(NH4)2AlB5O10·4H2O (C2221): calculated and measured properties

Volume
- calculated, DFT (r2SCAN): 8.89 Å³/atom
- measured: 9.12 Å³/atom (293 K, diffraction)